Calculated properties

Calculations on TiV2Mn (Fm-3m, no. 225) with HSE06 hybrid DFT yield a density of states within about 0.2 eV of the Fermi energy of 1.147 states/eV per atom and a Fermi velocity averaged over the Fermi surface of 4.212 10⁵ m/s.

Calculations on CaFe5 (P6/mmm) with LDA (VWN) yield a density of states within about 0.2 eV of the Fermi energy of 1.143 states/eV per atom, a near-E_F spin polarization of -20.84 % and a maximum spin magnetic moment on a single atom of 2.310 μB.

Calculations on PoSe3 (Im-3m, no. 229) with PBEsol+SOC yield a density of states within about 0.2 eV of the Fermi energy of 0.538 states/eV per atom and a Fermi velocity averaged over the Fermi surface of 11.01 10⁵ m/s.

With mBEEF, we obtain for VRuCoCd (P4mm) a density of states within about 0.2 eV of the Fermi energy of 0.489 states/eV per atom.

Calculations on NpRh2Ge2 (I4/mmm) with HISS yield a density of states within about 0.2 eV of the Fermi energy of 0.300 states/eV per atom, a near-E_F spin polarization of 5.39 % and a maximum spin magnetic moment on a single atom of 3.850 μB.

With r2SCAN meta-GGA, we obtain for D03 Fe3Ge a density of states within about 0.2 eV of the Fermi energy of 0.790 states/eV per atom, a Fermi velocity averaged over the Fermi surface of 3.561 10⁵ m/s, a near-E_F spin polarization of -51.62 % and a maximum spin magnetic moment on a single atom of 2.659 μB. In experiments on Fe3Ge (Pm-3m), the ordered moment is 2.2 μB (for Fe, magnetization and Mossbauer spectroscopy).

With r2SCAN+D3(BJ)-ATM, we obtain for Nb3Sb2 (R-3m, no. 166) (under an applied pressure of 4 GPa) a density of states within about 0.2 eV of the Fermi energy of 0.662 states/eV per atom.

With DFT (PBEsol), we obtain for Sr2Pd2Ag (C2/c, no. 15) a density of states within about 0.2 eV of the Fermi energy of 0.327 states/eV per atom, a G_H of 22.74 GPa, a Hill Young's modulus E_H of 60.29 GPa, a Poisson's ratio from the Hill-averaged bulk and shear moduli of 0.326, a polycrystalline longitudinal elastic wave velocity v_l of 3.546 km s⁻¹ and a polycrystalline transverse sound velocity of 1.802 km s⁻¹.

Calculations on Ag2In2GaSn3 (C222) (+1% biaxial strain in the (100) plane) with HSE06 hybrid DFT (remark: doubtful: it relaxed to a cell whose proportions differ from the given one's by over 8%) yield a density of states within about 0.2 eV of the Fermi energy of 0.338 states/eV per atom, an E_strained − E_unstrained of 0.663 meV per atom and a ⟨σ_∥⟩ (tension positive) of 0.671 GPa.

With DFT (PBEsol), we obtain for ScCr5 (C2/m) a density of states within about 0.2 eV of the Fermi energy of 0.862 states/eV per atom, a G_H of 75.27 GPa, a Hill Young's modulus E_H of 200.6 GPa, a Poisson's ratio from the Hill-averaged bulk and shear moduli of 0.332, a polycrystalline longitudinal elastic wave velocity v_l of 6.636 km s⁻¹ and a polycrystalline transverse sound velocity of 3.326 km s⁻¹.

Calculations on FeCl2F6 (R-3) with r2SCAN+D3(BJ) (remark: doubtful: the average over energy may be far from the value at the Fermi level itself, and can even change the other way) yield a density of states within about 0.2 eV of the Fermi energy of 0.594 states/eV per atom.

With r2SCAN meta-GGA, we obtain for SrRh2S6 (P-31m, no. 162) a density of states within about 0.2 eV of the Fermi energy of 0.423 states/eV per atom.

With HSE06 hybrid DFT, we obtain for FeCo3Au3 (Cm, no. 8) (uniaxially strained by +3% along [100]) (remark: doubtful: the cells may be in different spin or electronic states, so their differences needn't come from the stated change) a density of states within about 0.2 eV of the Fermi energy of 0.276 states/eV per atom, a near-E_F spin polarization of -26.44 % and a maximum spin magnetic moment on a single atom of 3.389 μB.

Calculations on TiFePd2 (I4/mmm, no. 139) with r2SCAN-L yield a density of states within about 0.2 eV of the Fermi energy of 0.670 states/eV per atom, a Fermi velocity averaged over the Fermi surface of 3.761 10⁵ m/s, a near-E_F spin polarization of -39.32 % and a maximum spin magnetic moment on a single atom of 2.769 μB.

With PBEsol+SOC, we obtain for Hf3FeIr2 (P4/mmm, no. 123) (-2.4% equibiaxial strain in (001)) (remark: doubtful) a density of states within about 0.2 eV of the Fermi energy of 0.856 states/eV per atom.

With DFT-LDA, we obtain for YNi2Zn (Pmma, no. 51) (shear strain of +3.6% between the [100] and [001] directions) a density of states within about 0.2 eV of the Fermi energy of 0.704 states/eV per atom.

Calculations on MnFeS2 (P-4m2, no. 115) ((001) biaxial strain, ε_∥ = -1.5%, ε_⊥ = 0) with rev-vdW-DF2+SOC (remark: not the ground state; doubtful) yield a density of states within about 0.2 eV of the Fermi energy of 0.778 states/eV per atom, a maximum spin magnetic moment on a single atom of 2.348 μB and a largest orbital moment magnitude on any atom of 0.014 μB.

With DFT (PBEsol), we obtain for Co7Al (Fm-3m, no. 225) (+0.8% equibiaxial strain in (001)) a density of states within about 0.2 eV of the Fermi energy of 1.340 states/eV per atom, a near-E_F spin polarization of -64.09 %, a maximum spin magnetic moment on a single atom of 1.525 μB, an E_strained − E_unstrained of 0.822 meV per atom and a ⟨σ_∥⟩ (tension positive) of 1.597 GPa.

Calculations on LaCoPb2 (Cmcm) with r2SCAN meta-GGA yield a density of states within about 0.2 eV of the Fermi energy of 0.636 states/eV per atom.

With r2SCAN meta-GGA, we obtain for CaNi3Si2 (P6/mmm, no. 191) (+2% equibiaxial strain in (10-10)) a density of states within about 0.2 eV of the Fermi energy of 0.606 states/eV per atom, an E_strained − E_unstrained of 9.099 meV per atom and a ⟨σ_∥⟩ (tension positive) of 5.222 GPa.

With rSCAN, we obtain for Ti2ZnGa (P4/mmm, no. 123) ((001) biaxial strain, ε_∥ = +3.6%, ε_⊥ = 0) a density of states within about 0.2 eV of the Fermi energy of 0.873 states/eV per atom, an E_strained − E_unstrained of 28.42 meV per atom and a ⟨σ_∥⟩ (tension positive) of 7.691 GPa.

Calculations on Nb2As2P (Cm) with r2SCAN+SOC yield a density of states within about 0.2 eV of the Fermi energy of 0.629 states/eV per atom.

With DFT-LDA, we obtain for HfTiMoPd (P4mm) a density of states within about 0.2 eV of the Fermi energy of 0.677 states/eV per atom and a Fermi velocity averaged over the Fermi surface of 3.620 10⁵ m/s.

With DFT (PBEsol), we obtain for niobium gallium carbide (R-3m, no. 166) a density of states within about 0.2 eV of the Fermi energy of 0.432 states/eV per atom and a Fermi velocity averaged over the Fermi surface of 4.902 10⁵ m/s.

With HSE06 hybrid DFT, we obtain for MgIr2Sn2 (Pmmn) a density of states within about 0.2 eV of the Fermi energy of 0.326 states/eV per atom.

With DFT-LDA, we obtain for BaCd2Al (Cmcm, no. 63) (in the BaZn2Al lattice) a density of states within about 0.2 eV of the Fermi energy of 0.475 states/eV per atom.

With r2SCAN meta-GGA, we obtain for ordered Mg0.5Cd0.5S0.5Te0.5 (Amm2, no. 38) (remark: doubtful: it relaxed to a cell whose proportions differ from the given one's by over 8%) a density of states within about 0.2 eV of the Fermi energy of 0.069 states/eV per atom.

Calculations on ScPt2Cd (P4/mmm, no. 123) (under an applied pressure of 10 GPa) with DFT (PBEsol) yield a density of states within about 0.2 eV of the Fermi energy of 0.262 states/eV per atom and a Fermi velocity averaged over the Fermi surface of 7.942 10⁵ m/s.

Calculations on NbW2Co4 (I4mm, no. 107) with WC yield a density of states within about 0.2 eV of the Fermi energy of 1.292 states/eV per atom, a near-E_F spin polarization of -37.36 % and a maximum spin magnetic moment on a single atom of 1.508 μB.

With DFT-LDA, we obtain for BaCu4As2 (R-3m, no. 166) (-0.8% equibiaxial strain in (0001)) a density of states within about 0.2 eV of the Fermi energy of 0.271 states/eV per atom.

With r2SCAN meta-GGA, we obtain for Ta5Cr2 (R-3m, no. 166) (+1.5% equibiaxial strain in (0001)) a density of states within about 0.2 eV of the Fermi energy of 1.004 states/eV per atom, an E_strained − E_unstrained of 7.102 meV per atom and a ⟨σ_∥⟩ (tension positive) of 4.702 GPa.

With r2SCAN meta-GGA, we obtain for TaTi6 (I4/mmm, no. 139) a density of states within about 0.2 eV of the Fermi energy of 1.943 states/eV per atom.